S3 Sn2 Sr1 (space group I4/mmm, #139) by HSE -> median of the energy distribution of optical transitions 2.908 eV
ZrSi2-type HfSi2, at p = 8 GPa by GGA-PBEsol -> average volume per atom 15.0 Å3/atom [experiment: HfSi2 (Cmcm) at ambient pressure: volume 16.23 Å³/atom (diffraction)]
Fr2NbSeCl5 (space group I4mm) by PET-MAD-S 1.6 (machine-learned potential) -> average volume per atom 31.8 Å3/atom
Sc2InN3 (space group Immm), -0.8% biaxial strain in the (010) plane by GGA-PBEsol -> average volume per atom 11.6 Å3/atom
Au1 Cu2 In2 Pd1 Zr2 (space group P-4m2, #115), constrained to the Zr2PdNiCu2In2 lattice by GGA-PBEsol -> electrical resistivity at 300 K 17.7 μΩ·cm
ordered MgSe0.5S0.5 (space group P3m1, #156), SL with (m, n) = (4, 4) by GGA-PBEsol -> average κL at room temperature 9.152 W m-1 K-1, lattice thermal conductivity κ⊥ (normal to c) at room temperature 11.65 W m-1 K-1, lattice thermal conductivity in the c direction at room temperature 4.146 W m-1 K-1, average κL at room temperature (isotopically pure) 9.592 W m-1 K-1
Al1 Au6 Mo1 (space group P4/mmm, #123) by PET-OMat-S (machine-learned potential) (remark: not the ground state) -> average volume per atom 17.5 Å3/atom
LaTiNi2Zn (space group I-4m2) by SevenNet-l3i5 (machine-learned potential) -> bulk modulus B 110 GPa
C3 Cd2 Mg1 N6 (space group C2/m, #12) by PET-OMAD-S (machine-learned potential) -> VRH shear modulus G 25.03 GPa, Hill Young's modulus EH 69.03 GPa, frequency of the highest optical mode at Γ in the computed cell 2055 cm⁻¹, ΔH_mix relative to MgCN2 (R-3m) and CdCN2 (R-3m) 0.305 meV per atom, Voigt-Reuss-Hill Poisson ratio ν_VRH 0.379, longitudinal sound speed in the polycrystalline material 5.559 km/s
Cd2 Mg1 Se4 Zn1 (space group Cm, #8) by GW (G0W0@HSE06) -> computed bandgap 2.48 eV
Cu5 Ge1 (space group P2/m, #10) by HSE -> average volume per atom 12.5 Å3/atom
F6 Ra1 Sn1 (space group R-3, #148), at p = 3 GPa by GGA-PBEsol -> average volume per atom 14.4 Å3/atom
Zr6CO5 (space group P4/mmm) by GGA-PBEsol (remark: without LO-TO splitting) -> highest-frequency Γ mode without LO–TO splitting 678 cm⁻¹
Ca2 Ni1 Pd1 Zn1 (space group Imm2, #44) by r²SCAN -> near-Fermi-level density of states (DOS, window half-width ≈ 0.2 eV) 0.451 states/eV per atom
Ga2 S4 Se1 (space group C2/m, #12) by HSE06+D3(BJ) -> bulk modulus B 27 GPa
Ni1 Rh1 Sc2 (space group P4/mmm, #123) by HSE -> average volume per atom 16.1 Å3/atom
Nb1 Si2 W1 (space group P4mm, #99) by r²SCAN -> near-Fermi-level density of states (DOS, window half-width ≈ 0.2 eV) 0.387 states/eV per atom, ⟨vF⟩ 4.423 10⁵ m/s, intraband plasma frequency ωp (isotropic average) 4.076 eV, Drude ħω_p (ab-plane component) 4.742 eV, ωp ∥ c 2.211 eV, (ρλ)_avg over directions 16.68 10⁻¹⁶ Ω m²
Mg4IrAgGe2 (space group P-6m2) by GGA-PBEsol -> bulk modulus B 85 GPa
Be3 O5 Zn2 (space group R3m, #160) by r2SCAN+rVV10 -> average volume per atom 8.6 Å3/atom
Mo4GeC2Sb (space group P-6m2), on the lattice of Nb4GeC2Sb by optB88-vdW -> near-Fermi-level density of states (DOS, window half-width ≈ 0.2 eV) 0.694 states/eV per atom
As4 Au1 In4 Sb1 (space group Imm2, #44) by r²SCAN (remark: doubtful) -> ΔH_mix relative to In4AuSb5 (Imm2) and In4AuAs5 (Imm2) -20.64 meV per atom
anatase-type TaNO, -0.75% biaxial strain parallel to (001) by r²SCAN -> static relative permittivity 29.7
TiVNb2O8 (space group Immm) by r²SCAN -> average volume per atom 11.1 Å3/atom
Nb1 Ru1 Si1 (space group P-6m2, #187) by GGA-PBEsol -> elastic modulus C13 113.5 GPa, elastic modulus C33 399.1 GPa, elastic modulus C44 77.20 GPa, Voigt-Reuss-Hill Poisson ratio ν_VRH 0.326, longitudinal sound speed in the polycrystalline material 6.583 km/s, polycrystalline transverse sound velocity 3.345 km/s
Ag1 O3 Ta1 (space group C2/m, #12), -0.8% biaxial strain parallel to (010) by r²SCAN -> computed bandgap 2.25 eV
YSc3O8 (space group Cm) by GGA-PBEsol -> VRH shear modulus G 80.15 GPa, Hill Young's modulus EH 209.1 GPa, Voigt-Reuss-Hill Poisson ratio ν_VRH 0.304, longitudinal sound speed in the polycrystalline material 8.014 km/s, polycrystalline transverse sound velocity 4.249 km/s
F6 K1 Sb1 (space group R-3, #148) by r²SCAN -> me* 0.83 m_e
Hf1 S6 Sn1 Zr1 (space group Cm, #8), +2% biaxial strain parallel to (001) by GW (G0W0@r2SCAN) -> computed bandgap 1.53 eV
Cd3BeSeTe3 (space group R3m) by GGA-PBEsol (remark: without LO-TO splitting) -> highest-frequency Γ mode without LO–TO splitting 507 cm⁻¹
As1 Mg1 Rb1 (space group P4/nmm, #129) by BLYP -> average volume per atom 31.2 Å3/atom
Cu1 Sn1 Zr6 (space group Pm-3, #200) by r2SCAN+D3(BJ)+SOC -> average volume per atom 20.8 Å3/atom
Cu1 S1 (space group F-43m, #216) by HSE -> average volume per atom 17.5 Å3/atom [experiment: Cu1 S1 (P63/mmc): volume 17.01 Å³/atom (diffraction)]